According to M06-SX, K$_2$FeGeTe$_4$ (I-42m) (uniaxial [001] strain of +1%) (remark: doubtful: the cell isn't fully relaxed) has a volume of 33 Å³ per atom.

In experiments on Bi2Se3 (R-3m), the volume is 28.38 Å³/atom (diffraction). At the MACE-MPA-0+D3(BJ) (machine-learned potential) level, Bi2Se3 (R-3c) shows a volume of 31 Å³ per atom.

At the PBEsol level, Sr$_2$Mg$_4$Pt$_2$SnPb (Amm2) shows a volume of 24 Å³ per atom.

According to vdW-DF3-opt1, Sr2CdI6 (C2/m) has a volume of 41 Å³ per atom.

At the HSE06+D3(BJ) level, ZnN$_6$ (P2$_1$/c) (uniaxial [010] strain of -1.5%) shows a volume of 14 Å³ per atom.

According to HISS+SOC, Ag$_2$InGaSeTe$_3$ (P1) has a volume of 31 Å³ per atom.

According to vdW-DF3-opt2, Zr$_3$C$_2$ (P-3m1) has a volume of 15 Å³ per atom.

At the r2SCAN+D3(BJ) level, ReWSe$_3$Te (P3m1) shows a volume of 21 Å³ per atom.